Calculated properties

When monoclinic LiCuO$_2$ (space group No. 14) is calculated with r2SCAN+U+rVV10, the formation enthalpy is -1.26 eV/atom.

When beta-Li$_3$VO$_4$ is calculated with r2SCAN+U, the net spin moment is 0.00 Bohr magnetons per atom.

We ran DFT-r2SCAN on Si6C6H7 (space group Cm) and found that its r2SCAN high-frequency relative permittivity is 3.81.

We ran DFT-r2SCAN on triclinic Bi$_8$Ge$_3$O$_{18}$ (space group No. 1) and found that its G-modulus is 11 GPa and its modulus of elasticity is 31 GPa.

We ran DFT-r2SCAN on grossular (Ca$_3$Al$_2$Si$_3$O$_{12}$) and found that its G-modulus is 109 GPa and its modulus of elasticity is 269 GPa. Measurements on it find a shear modulus of 107.4 GPa (cubic garnet, ceramic, ultrasonic interferometry).

We ran DFT-r2SCAN on Sc5O3N3 (space group Cmcm) and found that its formation enthalpy is -2.86 eV/atom.

When monoclinic BiCr$_8$TiSn$_7$As$_7$O$_{48}$ (space group No. 5) is calculated with r2SCAN+U (remark: the magnetic order is undecided), the maximum local moment m$_{max}$ is 2.43 Bohr magnetons, the magnetization is 0.09 T and the energy advantage of parallel spin alignment over the best alternative arrangement is -2 meV per magnetic atom.

When triclinic ThZr$_2$O$_6$ (space group No. 2) is calculated with DFT-r2SCAN, the crystallographic density D$_x$ is 7.34 g/cm3, the formation energy ΔE$_{cp}$ relative to the most competing phases is 57 meV/atom and the cohesive energy is 7.65 eV/atom.

We ran DFT-HSE06 on monoclinic SrZnAs$_2$ (space group No. 11) and found that its computed lowest direct bandgap is 0.58 eV and its computed E$_{gap}$ with SO coupling is 0.46 eV.

We ran DFT-r2SCAN on the (10-11) surface of YNi2 (space group P6/mmm) and found that its molecular CH$_4$ adsorption energy (DFT, r2SCAN) is -0.19 eV.

We ran DFT-r2SCAN on monoclinic Ta$_6$Nb$_5$V$_3$B$_8$C$_8$ (space group No. 8) and found that its crystallographic density D$_x$ is 10.05 g/cm3, its formation energy ΔE$_{cp}$ relative to the most competing phases is -2 meV/atom, its cohesive energy is 7.58 eV/atom and its density of states at the Fermi level is 0.19 per eV per atom.

When Na4Ag2VCl8 (space group I4/mmm) is calculated with r2SCAN+rVV10, the formation enthalpy is -1.67 eV/atom.

When orthorhombic BaSc$_2$S$_4$ (space group No. 62) is calculated with the study of doping limits (r2SCAN, against HSE06's band edges), the p-type dopability limit above the valence band edge is -0.16 eV, the depth of the n-type pinning level below the bottom of the conduction band is -0.41 eV and the larger of the doping-limit offsets E$_C$ − E$_{lim}$(n) and E$_{lim}$(p) − E$_V$ is -0.16 eV.

When ZnPt11Sn12Te12 (space group P1) is calculated with r2SCAN+rVV10, the formation enthalpy is -0.52 eV/atom.

We ran r2SCAN, against HSE06's band edges on Na on Sr's site in Sr3B2N4 (space group Pm-3m) and found that its acceptor transition level of the dopant relative to the valence-band maximum is 0.36 eV and its deepest defect transition level, from the nearer of the VBM and CBM is 0.36 eV.

When CuMn14S14I (space group I-4) is calculated with DFT-HSE06, the maximum local moment m$_{max}$ is 4.31 Bohr magnetons, the magnetization is 0.00 T and the energy advantage of parallel spin alignment over the best alternative arrangement is -108 meV per magnetic atom.

We ran r2SCAN+U on monoclinic SrV$_4$O$_8$ (space group No. 12) and found that its crystallographic density D$_x$ is 3.93 g/cm3 and its formation energy ΔE$_{cp}$ relative to the most competing phases is 86 meV/atom.

When the (0001) surface of RbYSeS (space group R3m) is calculated with r2SCAN+rVV10, the surface formation energy is 0.62 J m⁻².

When the (211) surface of CoNbO4 (space group I41md) (no spin) is calculated with DFT-r2SCAN (remark: may be polar), the surface formation energy is 1.57 J m⁻².

We ran DFT-r2SCAN on trigonal Ti$_{24}$Ge$_5$N$_{21}$ (space group No. 156) and found that its V/N is 10.6 Å^3/atom.

We ran DFT-r2SCAN on orthorhombic RuTeSe (space group No. 61) and found that its crystallographic density D$_x$ is 8.37 g/cm3, its formation energy ΔE$_{cp}$ relative to the most competing phases is 17 meV/atom and its cohesive energy is 4.14 eV/atom.

We ran r2SCAN+D4 on ZrTe2 (space group P63mc) and found that its formation enthalpy is -1.06 eV/atom. Measurements on ZrTe2 (P-3m1) find a formation enthalpy of -294.1 kJ/mol (powder, 298.15 K, fluorine combustion calorimetry).

We ran DFT-r2SCAN on the (112) surface of K2CuAsS4 (space group I-4) and found that its surface formation energy is 0.31 J m⁻².

We ran HSE06, on the structure from r2SCAN, of the electrons alone, at long wavelengths on monoclinic ZnSc$_3$GaAl$_2$O$_{10}$ (space group No. 15) and found that its refractive index n (HSE06) is 1.903 and its birefringence Δn calculated with HSE06 is 0.062.